Simulation summary

Crystal  Symmetry  Case  Functional  Remark  Result  measured
K₃TiF₇  P4/mbm  -  DFT (PBEsol)  -  bulk modulus 34 GPa  -
rutile-type NiF₂  -  +1.2% (001) biaxial strain  LAK  -  computed band gap 3.40 eV  unstrained NiF2 (P42/mnm): band gap = 9.0 eV
In₂O₃  Pbcn  ε_biax = +1.5% in the (001) plane, all other strains zero  DFT (PBE)  doubtful  hole mass (harmonic mean over directions) 3.042 m_e  -
β-NiAl  -  with the lattice vectors of RuAl  DFT (LDA)  -  largest spin moment on one atom 0.000 μB; Poisson's ratio (Hill average) 0.273; longitudinal speed of sound in a polycrystal 5.581 km/s; transverse speed of sound in a polycrystal 3.118 km/s; elastic Debye temperature 440.7 K  unstrained NiAl (Pm-3m): Poisson's ratio = 0.307
ordered MoS₁.₅Te₀.₂₅Se₀.₂₅  -  two-dimensional (2D) nanosheet  hybrid DFT (HSE06)  -  computed smallest direct gap 2.144 eV  -
hcp Co  P63/mmc  -  PET-OMat-S (machine-learned potential)  -  shear modulus (Hill average) 93.17 GPa; Young's modulus (Hill average) 231.7 GPa; elastic constant C11 285.3 GPa; elastic constant C12 100.9 GPa; elastic constant C13 65.64 GPa; elastic constant C33 320.7 GPa  shear modulus = 80 GPa (298 K), Young's modulus = 206 GPa (hcp), C11 = 307 GPa (hexagonal, single crystal, 298 K, adiabatic), C12 = 165 GPa (single crystal, 298 K), C13 = 103 GPa (hexagonal, single crystal, 298 K, adiabatic), C33 = 358.1 GPa (single crystal, 300 K)
ordered Cd₀.₂₅Zn₀.₇₅Te  P3m1  -1.2% (0001) biaxial strain  DFT (r2SCAN)  -  computed smallest direct gap 1.514 eV  -
ordered Ba₀.₅Sr₀.₅TiO₃  P4/mmm  sheared by +1.5% between the [110] and [001] axes  vdW-DF-cx  doubtful  hole mass (harmonic mean over directions) 1.131 m_e  -
FeCoSi₄  R3̄m  +2.4% (0001) biaxial strain  DFT (PBE)  doubtful  energy relative to the unstrained cell 12.09 meV/atom  -
ordered Sn₀.₅Si₀.₅O₂  P3̄m1  -  PBE+U  -  mean electron mass 0.46 m_e  -
ordered Sn₀.₅Si₁.₅GeC  Pmm2  +2.4% (100) biaxial strain  DFT (PBEsol)  -  longest distance from C to its first shell of neighbours 2.029 Å; strain normal to the (100) plane -1.636 %  -
CdNiO₂  R3̄m  +2.4% (0001) biaxial strain  PET-OMat-S (machine-learned potential)  -  volume 11.7 Å³/atom  -